According to optB88-vdW, the neutral Va_{Te} defect (site 3 of 8) in ordered Mo0.25W0.75Te2 in Pm (24-atom host supercell, chemical potentials taken from the elemental phases) (remark: doubtful: it includes the strain energy of another functional's geometry) has a defect formation enthalpy ΔHf of 2.24 eV. At the DFT (PBEsol) level, TiMnZnPb(1 1 0) surface in Pmm2 (slab thickness = 7.1 Å) (remark: doubtful) shows an electronic density of states near the Fermi level (within about 0.2 eV) of 0.826 states/eV per atom, a spin polarization near EF of -25.04 % and a largest local spin magnetic moment μ_spin of 3.197 Bohr magnetons. At the DFT (PBEsol) level, ordered Mg0.5Zn0.5O(11-20) surface in R3m (slab thickness = 4.9 Å) shows an ionization potential of 5.19 eV. At the PET-MAD-S 1.6+D3(BJ) (machine-learned potential) level, Al7InP6As2 in C2 shows a bulk elastic modulus of 76 GPa. At the DFT (LDA) level, the (11-20) surface of MgHgTe2 in R3m (4.6 Å film) shows an electron affinity of 3.65 eV. According to DFT (PBE), SnGe2SeTe2(11-20) surface in P3m1 (slab thickness = 8.4 Å) has an electron affinity of 3.84 eV. At the DFT (r2SCAN) level, IrCoGeSi(1 0 0) surface in P2_1 (slab thickness = 14.1 Å) shows a specific surface energy of 1.27 J/m². At the LAK level, Sb substituting for Nb (site 1 of 2) in ZrTaNb2N4 in P3m1 (under -2.4% of biaxial strain in the (0001) plane, 1 in 8) shows an electronic density of states near the Fermi level (within about 0.4 eV) of 0.250 states/eV per atom. According to DFT (PBEsol), cinnabar cadmium telluride(10-10) surface (slab thickness = 5.2 Å) has an electron affinity of 4.14 eV. Experimentally, CdTe (F-43m) has an electron affinity of 4.28 eV. At the DFT (PBEsol) level, Cs2PbO3 in Cmcm shows an atomic volume of 22.0 Å³/atom. At the GFN1-xTB (tight binding) level, the neutral Va_{Ti} defect in hexagonal close-packed titanium (+2.4% biaxial (0001) strain, 36-atom supercell, elemental reference states) shows a defect formation enthalpy ΔHf of 0.53 eV. In the lab, Ti (P63/mmc) shows a vacancy formation energy of 1.27 eV. According to PBE+D3(BJ), beta-sodium thiophosphate(0 0 1) surface (slab thickness = 13.8 Å) has an electron affinity of 3.32 eV.